First-principles data

langasite-type TaGa3Ca3Si2O14
functional: HSE06, corrected for spin-orbit coupling
computed band gap: 5.9 eV

thenardite-type Cd2SiO4
functional: HSE06
computed band gap: 3.2 eV

NiYSb (F-43m, No. 216)
functional: r²SCAN0
computed band gap: 1.1 eV

orthorhombic perovskite ScSmO3, r2SCAN-optimized structure
functional: r²SCAN with its own U and V
remark: 4f levels left out
computed band gap: 5.7 eV
measured: ScSmO3 (Pnma): band gap = 5.55 eV (film, ellipsometry)

BaHgS2 (Pmc21), on the r2SCAN+rVV10 structure
functional: HSE06 with spin-orbit coupling
computed band gap: 1.9 eV

CsMnBr3 (P63/mmc)
functional: r²SCANh
computed band gap: 4.6 eV

MnBaO3 (P6_3mc, No. 186), at the r2SCAN+U geometry
functional: r²SCAN0
computed band gap: 4.9 eV

BeTe (F-43m), on the r2SCAN structure
functional: QSGW with the vertex
computed band gap: 3.3 eV
measured: band gap = 2.7 eV (zincblende)

B20 OsSi
functional: r²SCAN, corrected for spin-orbit coupling
computed band gap: 0.3 eV
measured: band gap = 0.34 eV (cubic)

rhombohedral BiI3 (R-3, No. 148), using the r2SCAN-rVV10 relaxed structure
functional: QSGW with the vertex
computed band gap: 3.6 eV
measured: optical gap = 1.81 eV (298 K, absorption edge, 200 um thick, optical transmission)

TiMnO3-I
functional: HSE06+D3
remark: D3 may have made this false
computed band gap: 3.6 eV

CaFe2O4-type In2SrO4, r2SCAN-optimized structure
functional: HSE06 with spin-orbit coupling
computed band gap: 3.5 eV
measured: band gap = 3.6 eV (tunnel structure)

LaPO4 (P2_1/c, No. 14)
functional: r²SCANh
computed band gap: 6.9 eV
measured: optical gap = 8.0 eV (host exciton creation energy near 10 K)

löllingite-type RuAs2, r2SCAN-optimized structure
functional: an optimally tuned hybrid with spin-orbit coupling
computed band gap: 0.7 eV
measured: band gap = 0.69 eV (powder, temperature-dependent resistivity)

calcite-type FeBO3 (R-3c, No. 167)
functional: optB88-vdW
computed band gap: 0.8 eV

NaB15 (Imma, No. 74), r2SCAN-optimized structure
functional: HISS
computed band gap: 0.8 eV

cubic double perovskite WZnBa2O6
functional: r²SCAN
computed band gap: 3.4 eV

eulytine-type Bi4Ge3O12, r2SCAN-optimized structure
functional: DD-RSH-CAM with spin-orbit coupling
computed band gap: 5.6 eV
measured: band gap = 4.1 eV (eulytite, 298 K, approximate value)

NaFeO2 (Pna21)
functional: B3LYP
computed band gap: 4.6 eV

Cd12Ge17B8O58 (P-4)
functional: r²SCAN0
computed band gap: 5.1 eV
measured: Cd12Ge17B8O58 (phase not stated): band gap = 4.27 eV (powder)

Cs2CO3 (P21/c)
functional: r²SCANh
computed band gap: 4.8 eV

cubic BiAgCs2Cl6, using the r2SCAN-rVV10 relaxed structure
functional: HSE06 with spin-orbit coupling
computed band gap: 2.3 eV
measured: optical gap = 2.5 eV (from a Tauc plot for an indirect gap, at an unstated temperature, by diffuse reflectance, on a single crystal)

HgSb4S8 (C2/c, No. 15)
functional: HSE06, corrected for spin-orbit coupling
computed band gap: 2.2 eV
measured: band gap = 1.6 eV (295 K, p-type)

Rb3Ti3O20P5 (Pca2_1, No. 29), r2SCAN-optimized structure
functional: HLE17
computed band gap: 2.6 eV
measured: band gap = 3.54 eV (orthorhombic, UV-Vis diffuse reflectance)